DFT results

[r²SCAN] Mg₂ScSn [P4/mmm]: lattice constant a = 4.356 Å, lattice constant c = 4.568 Å, density = 4.066 g/cm³, mean distance to the nearest neighbour = 3.080 Å, shortest distance from Mg to its first shell of neighbours = 3.080 Å, longest distance from Mg to its first shell of neighbours = 3.156 Å
[r²SCAN] ringwoodite (Mg₂SiO₄), [111] axis strained uniaxially by +3%: lattice constant a = 8.103 Å, density = 3.516 g/cm³, mean distance to the nearest neighbour = 1.784 Å, shortest distance from Si to its first shell of neighbours = 1.670 Å, longest distance from Si to its first shell of neighbours = 1.677 Å, mean transverse strain = -0.571 %; vs expt.: unstrained Mg2SiO4 (γ, ringwoodite, spinel, Fd-3m): density = 3.559 g/cm³ (298 K); unstrained Mg2SiO4 (γ, spinel type (ringwoodite), Fd-3m): a = 8.065 Å (single crystal)
[r²SCAN] InB₃N₄ [P4̄3m], under biaxial strain of +2% in the (111) plane: lattice constant a = 4.049 Å, density = 5.090 g/cm³, mean distance to the nearest neighbour = 1.685 Å, shortest distance from In to its first shell of neighbours = 1.981 Å, longest distance from In to its first shell of neighbours = 1.985 Å, strain normal to the (111) plane = -1.282 %
[HSE] Al3NP2 [P63mc]: lattice constant a = 3.609 Å, lattice constant c = 17.85 Å, density = 2.588 g/cm³, mean distance to the nearest neighbour = 2.123 Å, shortest distance from Al to its first shell of neighbours = 1.881 Å, longest distance from Al to its first shell of neighbours = 2.361 Å
[r²SCAN] Ba₂BN₂Cl [R3̄m]: lattice constant a = 4.362 Å, lattice constant c = 26.60 Å, density = 3.964 g/cm³, mean distance to the nearest neighbour = 2.119 Å; vs expt.: Ba2BN2Cl (cubic): density = 4.44 g/cm³ (173 K, calculated from X-ray cell)
[r²SCAN] Sc₄As₃S [Cmmm], under biaxial strain of +1% in the (001) plane: lattice constant a = 7.736 Å, lattice constant b = 10.93 Å, lattice constant c = 3.806 Å, density = 4.507 g/cm³, mean distance to the nearest neighbour = 2.712 Å, shortest distance from Sc to its first shell of neighbours = 2.710 Å
[r²SCAN] Ni3Sn [I4/mmm]: lattice constant a = 3.774 Å, lattice constant c = 7.056 Å, density = 9.741 g/cm³, mean distance to the nearest neighbour = 2.583 Å, shortest distance from Sn to its first shell of neighbours = 2.583 Å, longest distance from Sn to its first shell of neighbours = 2.669 Å
[r²SCAN] PbSnSe₂ [P4/mmm], under biaxial strain of +0.8% in the (001) plane: lattice constant a = 4.352 Å, lattice constant c = 6.090 Å, density = 6.967 g/cm³, mean distance to the nearest neighbour = 3.045 Å, shortest distance from Pb to its first shell of neighbours = 3.045 Å, longest distance from Pb to its first shell of neighbours = 3.077 Å
[HSE] InGaAlAs₃ [Cc]: lattice constant a = 7.124 Å, lattice constant b = 12.35 Å, lattice constant c = 7.121 Å, density = 4.903 g/cm³, mean distance to the nearest neighbour = 2.484 Å, β of the conventional cell = 109.4 °
[r²SCAN] chalcopyrite ZnGeSb2 [I-42d]: lattice constant a = 6.118 Å, lattice constant c = 12.17 Å, density = 5.565 g/cm³, mean distance to the nearest neighbour = 2.637 Å, mean distance from Ge to its 4 nearest neighbours = 2.659 Å
[r²SCAN] Hf₂ZrCrN₂ [Amm2]: lattice constant a = 3.202 Å, lattice constant b = 7.523 Å, lattice constant c = 7.141 Å, density = 10.20 g/cm³, mean distance to the nearest neighbour = 2.127 Å, mean distance from Cr to its 3 nearest neighbours = 2.029 Å
[r²SCAN] Al3GaO4 [P1], -1.2% uniaxial strain along [001]: lattice constant a = 5.018 Å, lattice constant b = 5.019 Å, lattice constant c = 5.582 Å, density = 3.026 g/cm³, mean distance to the nearest neighbour = 1.802 Å, shortest distance from Ga to its first shell of neighbours = 1.929 Å
[HSE] CdGaSbSe [R3m], under biaxial strain of -3% in the (0001) plane: lattice constant a = 4.205 Å, lattice constant c = 21.73 Å, density = 5.732 g/cm³, mean distance to the nearest neighbour = 2.542 Å, shortest distance from Sb to its first shell of neighbours = 2.596 Å, longest distance from Sb to its first shell of neighbours = 2.785 Å
[r²SCAN] Hf₂PdH₂ [I4/mmm]: lattice constant a = 3.208 Å, lattice constant c = 12.12 Å, density = 12.39 g/cm³, mean distance to the nearest neighbour = 2.225 Å
[r²SCAN] Ba₂CuAu [P6₃/mmc], [11̄00] axis strained uniaxially by +1.5%: lattice constant a = 4.664 Å, lattice constant c = 16.54 Å, density = 5.765 g/cm³, mean distance to the nearest neighbour = 3.014 Å, shortest distance from Au to its first shell of neighbours = 2.671 Å, longest distance from Au to its first shell of neighbours = 2.694 Å
[r²SCAN] MnP-type WP [Pnma]: lattice constant a = 5.737 Å, lattice constant b = 3.267 Å, lattice constant c = 6.207 Å, density = 12.27 g/cm³, mean distance to the nearest neighbour = 2.461 Å, shortest distance from P to its first shell of neighbours = 2.461 Å; vs expt.: a = 5.722, b = 3.243, c = 6.211 Å (MnP-type orthorhombic, 300 K, Pnma setting, powder X-ray diffraction, on the paper's own axes), density = 12.365 g/cm³ (X-ray)
[r²SCAN+D3(BJ)] Pt₅S₃Se₅Te₂ [P3m1], at 8 GPa: lattice constant a = 3.712 Å, lattice constant c = 23.14 Å, density = 10.35 g/cm³, mean distance to the nearest neighbour = 2.480 Å, shortest distance from S to its first shell of neighbours = 2.421 Å, longest distance from S to its first shell of neighbours = 2.423 Å
[r²SCAN+D3(BJ)] Sb₄Se₄BrCl₃ [P3m1], [11̄00] axis strained uniaxially by -1.2%: lattice constant a = 7.920 Å, lattice constant c = 6.248 Å, density = 4.799 g/cm³, mean distance to the nearest neighbour = 2.787 Å, shortest distance from Sb to its first shell of neighbours = 2.732 Å, longest distance from Sb to its first shell of neighbours = 3.019 Å
[GGA-PBEsol] CaMgRh₂N₂ [Fmmm]: lattice constant a = 7.437 Å, lattice constant b = 7.445 Å, lattice constant c = 12.28 Å, density = 5.828 g/cm³, mean distance to the nearest neighbour = 2.023 Å
[HSE] Bi₄Se₃O₄ [Amm2], under biaxial strain of -2.4% in the (010) plane: lattice constant a = 8.143 Å, lattice constant b = 3.978 Å, lattice constant c = 12.99 Å, density = 8.974 g/cm³, mean distance to the nearest neighbour = 2.387 Å, shortest distance from O to its first shell of neighbours = 2.251 Å
[r²SCAN] InSnF5 [Immm], +0.75% biaxial strain in the (001) plane: lattice constant a = 4.152 Å, lattice constant b = 7.728 Å, lattice constant c = 9.072 Å, density = 3.748 g/cm³, mean distance to the nearest neighbour = 2.057 Å, shortest distance from F to its first shell of neighbours = 1.938 Å
[GGA-PBEsol] ordered Sn₀.₂₅Si₀.₇₅ [Cmcm]: lattice constant a = 8.163 Å, lattice constant b = 11.53 Å, lattice constant c = 3.924 Å, density = 3.652 g/cm³, mean distance to the nearest neighbour = 2.426 Å, shortest distance from Si to its first shell of neighbours = 2.377 Å
[HSE] alpha-WSnO₄, under biaxial strain of +0.5% in the (001) plane: lattice constant a = 5.678 Å, lattice constant b = 11.77 Å, lattice constant c = 5.013 Å, density = 7.270 g/cm³, mean distance to the nearest neighbour = 1.882 Å, shortest distance from Sn to its first shell of neighbours = 2.186 Å; vs expt.: WSnO4 (Pnna): a = 5.627, b = 11.649, c = 4.997 Å (diffraction, on the paper's own axes)
[HSE] CsRbS2 [Imm2]: lattice constant a = 5.129 Å, lattice constant b = 7.187 Å, lattice constant c = 8.854 Å, density = 2.874 g/cm³, mean distance to the nearest neighbour = 2.763 Å